Simulation summary

Q: What does r2SCAN+rVV10 give for Ti<sub>3</sub>Na<sub>2</sub>Br<sub>8</sub> (R3m)?
A: The mean atomic volume is 26.2 Å^3/atom.

Task: estimate the r2SCAN+rVV10 result for Be<sub>3</sub>RbO<sub>2</sub>N (Amm2).
Answer: mean atomic volume 14.8 Å^3/atom

Task: estimate the PBE0 result for LiBF<sub>4</sub> (Cmcm).
Answer: mean atomic volume 11.2 Å^3/atom
In the lab, LiBF4 (P3121) shows a volume of 12.67 Å³/atom (200 K, diffraction).

Q: What does PBE give for spinel GeSi<sub>2</sub>N<sub>4</sub>?
A: The mean atomic volume is 9.0 Å^3/atom.

Task: estimate the r2SCAN result for CrBaO<sub>2</sub> (Cmcm).
Answer: mean atomic volume 16.8 Å^3/atom

Q: What does r2SCAN give for Be<sub>2</sub>Ni<sub>2</sub>Mn (P4mm)?
A: The mean atomic volume is 9.7 Å^3/atom.

Q: What does r2SCAN give for CdSbO2Cl (Pbcm)?
A: The mean atomic volume is 17.5 Å^3/atom.

Q: What does r2SCAN give for HfScB (P-3m1)?
A: The mean atomic volume is 16.9 Å^3/atom.

Q: What does PBE give for Mn<sub>2</sub>PrSiC (Cmcm)?
A: The mean atomic volume is 14.7 Å^3/atom.

Task: estimate the r2SCAN+U result for K2ZnCrF6 (P4/mmm).
Answer: mean atomic volume 13.9 Å^3/atom

Q: What does r2SCAN+rVV10 give for Hg<sub>2</sub>S (Cmcm)?
A: The mean atomic volume is 25.0 Å^3/atom.

Q: What does r2SCAN give for Fe4CoNi2Ir (P4/mmm)?
A: The mean atomic volume is 12.0 Å^3/atom.